DFT results

- Zn2Si2P3Sb (C2): LDA direction-averaged hole mass mh (harmonic mean) 0.222 m_e
- hexagonal Co2Ge (P63/mmc): r²SCAN (remark: doubtful: a missing or small moment may come from starting with too little spin, or none) ΔEf 0.08 eV/atom
- orthorhombic Co3GeSi (Cmcm), under biaxial strain of -2.4% in the (001) plane: GGA-PBEsol DOS within ~0.2 eV of EF 0.540 states/eV per atom, spin polarization near the Fermi level -2.13 %, maximum spin magnetic moment on a single atom 0.594 μB, average in-plane stress (σxx + σyy)/2 (tensile > 0) -8.451 GPa
- trigonal Mn2GeBr6 (P-31m), ordered P-31m structure with 67% unlike-atom pairs: PBEsol+SOC magnetization M 1.11 μB/atom
- tetragonal intermetallic FeRh4AuGa2 (P4/mmm), +3% (001) biaxial strain, out-of-plane dimension fixed: LDA E_strain 32.45 meV per atom, average in-plane stress (σxx + σyy)/2 (tensile > 0) 11.87 GPa
- monoclinic C6H3Cl3 (C2/c), at 2 gigapascals: r2SCAN+rVV10 me* 2.48 m_e
- tetragonal barium tin titanium oxide (Ba2SnTiO6) (P4/mmm), space group Pmm2 prior to optimization: MACE-MPA-0 (machine-learned potential) ΔE relative to P4/mmm 0.00 meV per atom
- tetragonal SrCuO2, ε = +1.5% along [001], all other strain components zero: rMS-RPBEl DOS within ~0.2 eV of EF 0.178 states/eV per atom, average Fermi velocity 6.874 10⁵ m/s, E_strain 1.290 meV per atom, uniaxial stress σ (positive in tension) 2.386 GPa
- monoclinic Ca2Pd2TeSeO12 (C2): LDA me* 2.89 m_e
- orthorhombic Ga3B2As5 (Imm2): MS0 theoretical energy gap 1.03 eV
- tetragonal CO2 (P42/mnm): DD-RSH-CAM theoretical energy gap 12.20 eV
- Mn5Os (Amm2): MACE-MPA-0 (machine-learned potential) lowest q = 0 optical phonon frequency ν_opt (minus sign if imaginary) 97.04 cm^-1
- tetragonal strontium sodium gold oxide (Sr2NaAuO4) (P4/mmm): HSE (remark: doubtful: two programs disagree under PBEsol) direction-averaged hole mass mh (harmonic mean) 1.346 m_e
- Fe14CoNi (I4/mmm), -1% biaxial strain in the (001) plane: MACE-MPA-0 (machine-learned potential) volume 11.7 A^3/atom
- orthorhombic intermetallic TaMnIr2 (Pmmm): r²SCAN (remark: not the ground state) magnetization M 0.11 μB/atom
- orthorhombic BaZn2Si2O7 (Cmcm): rigid-ion Morse (force field) (remark: doubtful: it relaxed to a cell whose proportions differ from the given one's by over 8%) volume 13.5 A^3/atom [experiment: BaZn2Si2O7 (Cmc21): volume = 13.93 Å³/atom (diffraction)]